{"formula": "LuY4", "sg": "I4/m, #87", "xc": "rev-vdW-DF2", "electronic density of states near the Fermi level (within about 0.2 eV) [states/eV per atom]": 1.471}
{"formula": "B4N3As", "sg": "P3m1, #156", "xc": "BLYP", "calculated energy band gap [eV]": 0.00}
{"formula": "BiScF6", "sg": "R-3", "xc": "PET-MAD-S 1.6 (machine-learned potential)", "mean atomic volume [Å³ per atom]": 19.7}
{"formula": "Mg3BN3", "sg": "P4/mmm, #123", "xc": "HSE06 hybrid DFT", "mean atomic volume [Å³ per atom]": 10.6, "experiment": "Mg3BN3 (P63/mmc): volume = 12.46 Å³/atom (diffraction)"}
{"formula": "La2GeMoO8", "sg": "I-4, #82", "case": "+2.4% (001) biaxial strain", "xc": "r2SCAN meta-GGA", "perpendicular strain ε⊥ along the (001) normal [%]": -2.234}
{"formula": "ZrNiAl-type LaPdSn", "case": "+4.5% strain applied along the [11-20] axis", "xc": "HSE06 hybrid DFT", "electronic density of states near the Fermi level (within about 0.2 eV) [states/eV per atom]": 0.213, "strain energy Es [meV per atom]": 13.73, "σ_uniaxial (tensile > 0) [GPa]": 4.033}
{"formula": "Pt2Cu2Al", "sg": "I4/mmm, #139", "xc": "DFT (PBEsol)", "formation energy from the elements [eV per atom]": -0.53}
{"formula": "TiP-type HfP", "xc": "SCAN", "formation energy from the elements [eV per atom]": -1.40}
{"formula": "Cd6S5Se", "sg": "Pmm2, #25", "xc": "r²SCAN+D4", "hole effective mass (harmonic mean over directions) [m_0]": 0.382}
{"formula": "NbV2RuN4", "sg": "P3m1, #156", "xc": "HSE06 hybrid DFT", "electronic density of states near the Fermi level (within about 0.2 eV) [states/eV per atom]": 0.442}
{"formula": "HfZrSn2O8", "sg": "Immm", "xc": "DFT (PBEsol)", "static dielectric constant κ": 18.9}
{"formula": "Cu2CdSiS2Te2", "sg": "C2, #5", "xc": "DFT (PBEsol)", "bulk modulus K [GPa]": 69}